formula  space group  case  method  theoretical lowest direct band-gap energy E_dir [eV]  experiment
PbSi7C8  P3m1, no. 156  -  HSE06@PBE  1.733  -
RuAl2  Fddd  +1% uniaxial strain along [100]  r2SCAN0  2.530  -
Pb3ICl5  -  nanosheet  HSE06@PBE  3.751  -
Sn3TiS3Se5  P3m1, no. 156  +1% biaxial strain in the (0001) plane  HSE06  1.066  -
tetragonal MgF2  -  -  LDA  7.056  band gap 12.4 eV (reflectance)
SiO2  P6_222, no. 180  +1% biaxial strain in the (10-10) plane  r2SCAN  6.408  unstrained SiO2 (P42/mnm): optical gap 8.75 eV (single crystal, 290 K, optical absorption threshold)
ScTaO4  P-4m2  -  r2SCAN  3.465  -
LaLuO3  P21/m  -  rSCAN  4.512  LaLuO3 (perovskite, Pnma): optical gap 5.6 eV
BiOBr  -  sheet  HSE06  4.063  -
Ca2BaPAs  P4mm, no. 99  +1.6% biaxial strain in the (100) plane  HSE06@PBE  2.370  -
BiAgF4  R-3m, no. 166  -  GW (G₀W₀@PBE)  4.765  -
ScGe2SbS5  -  nanosheet, -1% uniaxial strain along a shortest lattice vector  PBE  0.909  -